DFT results

When VPd3 (Pm-3m, #221) is calculated with optB88-vdW (remark: not the ground state; doubtful), the net spin moment is 0.3 μB/atom.
We ran PET-MAD-S 1.6 (machine-learned potential) on ordered Mg0.2Zn0.8Se0.8Te0.2 (Imm2, #44) and found that its K_0 is 54 GPa.
When Rh2CuAl3 (Cmmm) is calculated with hybrid DFT (HSE06), the electronic density of states near the Fermi level (within about 0.2 eV) is 0.340 states/eV per atom.
We ran r2SCAN+D3(BJ) on ordered GaTa0.5Nb0.5O4 (Cm, #8) (remark: doubtful: it includes the strain energy of another functional's geometry) and found that its heat of formation is -2.6 eV atom⁻¹.
We ran GFN1-xTB (tight binding) on 8H-SiC (under 2.5 GPa) and found that its cell volume per atom is 11 Å³/atom. Experimentally, SiC (8-layer polytype, P63mc) at ambient pressure has a volume of 10.34 Å³/atom (diffraction).
When AlSnSbTe4 (R3m) is calculated with hybrid DFT (HSE06) (remark: doubtful: it includes the strain energy of another functional's geometry), the heat of formation is -0.3 eV atom⁻¹.
We ran DFT (r2SCAN) on Cs2SrF4 (I4/mmm) (+0.5% biaxial strain in the (001) plane) and found that its theoretical minimum direct band gap is 6.485 eV.
We ran DFT (r2SCAN) on Ti2BP (P63/mmc) and found that its phonon-limited in-plane resistivity ρ_ab at 300 K is 16.63 μΩ-cm, its c-axis resistivity due to electron-phonon scattering at 300 K is 19.07 μΩ-cm, its λ_ep is 0.226 and its electronic mean free path at T = 300 K is 11.36 nm.
We ran DFT (r2SCAN) on BaPtAuGe2 (I-4m2, #119) and found that its crystal density is 9.909 g/cm^3, its avg. NN distance r_NN is 2.776 Å, its unit-cell parameter a is 4.562 Å, its length of lattice vector c is 10.87 Å and its mean Au-site bond distance (CN = 4) is 2.583 Å.
We ran optPBE-vdW on ordered Sn0.5Ge0.5 (P-6m2, #187) (-3% [0001] uniaxial strain) and found that its electronic density of states near the Fermi level (within about 0.2 eV) is 0.067 states/eV per atom, its energy relative to the unstrained structure is 9.060 meV/atom and its applied uniaxial stress (σ > 0 for tension) is -3.173 GPa.
We ran r2SCAN+rVV10 on Sn2PbGeSe2Te2 (Pm, #6) and found that its heat of formation is -0.3 eV atom⁻¹.
We ran DFT (PBEsol) on Hf4RhIn (P4/mmm, #123) (biaxially strained by +2.4% in the (001) plane) and found that its lowest optical-branch frequency at the BZ center (negative for an imaginary mode) is 57.62 cm^-1.
We ran hybrid DFT (HSE06) on BaSi6N8O (Imm2) (at 9 GPa) and found that its theoretical minimum direct band gap is 5.740 eV.
When Y4SbS3 (I4/mmm) is calculated with DFT (r2SCAN), the cell volume per atom is 24 Å³/atom.
We ran DFT (r2SCAN) on Ga2Al5P4Sb3 (R3m, #160) and found that its cell volume per atom is 24 Å³/atom.
We ran MACE-MPA-0 (machine-learned potential) on Hf3Fe2Ni (P4/mmm, #123) ([100] axis strained by +3%, remaining dimensions unchanged) and found that its energy relative to the unstrained structure is 9.780 meV/atom and its applied uniaxial stress (σ > 0 for tension) is 6.541 GPa.
We ran hybrid DFT (HSE06) on HfTaNbSi6 (P2, #3) and found that its heat of formation is -0.6 eV atom⁻¹.
We ran hybrid DFT (HSE06) on ordered Zr0.5Ti1.5OS (P3m1, #156) and found that its theoretical energy gap is 0.0 eV.
We ran MACE-MPA-0 (machine-learned potential) on AgCu2Al4 (I4/mmm, #139) and found that its K_0 is 88 GPa.
We ran hybrid DFT (HSE06) on ordered Ga2.5Al0.5N2As (P3m1, #156) and found that its heat of formation is -0.3 eV atom⁻¹.
We ran HISS on Pb3SnSe2S2 (C2/m, #12) (remark: doubtful) and found that its hole effective mass (harmonic mean over directions) is 0.113 m₀.
When La4Ni3PtBi4 (P-43m, #215) is calculated with MACE-MPA-0 (machine-learned potential), the K_0 is 85 GPa.
We ran MS-B86bl on In3Ga2N4As (R3m, #160) (+2.25% [0001] uniaxial strain) and found that its electronic density of states near the Fermi level (within about 0.2 eV) is 0.037 states/eV per atom.
We ran hybrid DFT (HSE06) on Nb3Sc2Zn (P4/mmm, #123) (lattice parameters set to Zr3Sc2Zn values) and found that its electronic density of states near the Fermi level (within about 0.2 eV) is 0.670 states/eV per atom.
We ran DFT (PBEsol) on CaAg2As2 (I4/mmm, #139) and found that its cell volume per atom is 20 Å³/atom.
We ran PBEsol+D3 on AgBa2TlI6 (R3) (remark: doubtful: it includes the strain energy of another functional's geometry) and found that its heat of formation is -1.6 eV atom⁻¹.
We ran DFT (PBEsol) on Fe3Co4Ge (P4/mmm, #123) (under 2 GPa) and found that its cell volume per atom is 11 Å³/atom.
When Ba4O3 (P-43m) (+3.6% biaxial strain in the (111) plane, other dimensions held) is calculated with DFT (PBEsol), the energy relative to the unstrained structure is 18.40 meV/atom and the average in-plane stress (σ_xx + σ_yy)/2 (tensile > 0) is 2.489 GPa.
When ordered W0.5Mo0.5Si0.5Ge1.5 (Cm, #8) (-0.5% [100] uniaxial strain) is calculated with optB88-vdW, the electronic density of states near the Fermi level (within about 0.2 eV) is 0.187 states/eV per atom.
When L12 TaCo3 (Pm-3m) (+0.8% biaxial strain in the (111) plane) is calculated with EAM (force field) (remark: without LO-TO splitting), the highest phonon wavenumber at q = 0 (without LO–TO splitting) is 281 cm^-1.
We ran hybrid DFT (HSE06) on PbSe (P21/m, #11) (under 1.5 GPa) and found that its theoretical energy gap is 0.7 eV. In the lab, PbSe (Fm-3m) at ambient pressure shows a band gap of 0.27 eV (approximate).
When Fe5Pb (P-3m1) is calculated with optB88-vdW, the electronic density of states near the Fermi level (within about 0.2 eV) is 0.684 states/eV per atom, the near-E_F spin polarization is -23.51 % and the max. atomic spin moment m_s is 2.482 μB.